Calculated properties

C40H24S2 (P-1, no. 2) (under 3 GPa) was studied in r²SCAN+D3(BJ) (remark: doubtful: the cell isn't fully relaxed), where its V/N equals 8.7 A^3/atom. As measured, C40H24S2 (P-1) at ambient pressure has a volume of 10.57 Å³/atom (200 K, diffraction).
Within HSE, ScYO4 (Cm, no. 8) ((001) plane strained biaxially by +0.5%) is found to have a V/N of 11.7 A^3/atom.
Within PBEsol+D3, PbHg5S3Se3 (P3m1, no. 156) is found to have a V/N of 27.2 A^3/atom.
Within TM, Ga2CuPS2 (I-4m2, no. 119) (+1.5% uniaxial strain parallel to [001]) is found to have a V/N of 19.0 A^3/atom.